## hexagonal Mg2Ni (P6222)
PET-OMat-S (machine-learned potential) results
V/N: 17.0 Å3/atom
measured: volume = 17.25 Å³/atom (diffraction)

## HfNTi (No. 31), -1.6% uniaxial strain along [010]
PBE results
average DOS within approximately ±0.2 eV of the Fermi level: 0.481 states/eV per atom

## In$_2$N$_5$Sc$_2$Y (No. 160)
PBE results
calculated smallest direct gap: 1.725 eV

## AuGaSb (No. 129)
r2SCAN+rVV10 results
calculated bandgap energy: 0.00 eV

## Te (No. 221), +4.5% shear strain between [110] and [001]
r2SCAN+D3(BJ) results
shearing stress (τ): 0.191 GPa

## ordered Mg$_{0.5}$Zn$_{0.5}$Se (No. 166)
PBEsol results
V/N: 19.7 Å3/atom

## Ga$_3$KNiO$_6$ (No. 2)
PBE+U results
largest atomic spin magnetic moment: 1.800 μ_B

## As$_2$HgNa$_4$ (No. 166)
r2SCAN results
conduction-band effective mass: 0.20 m₀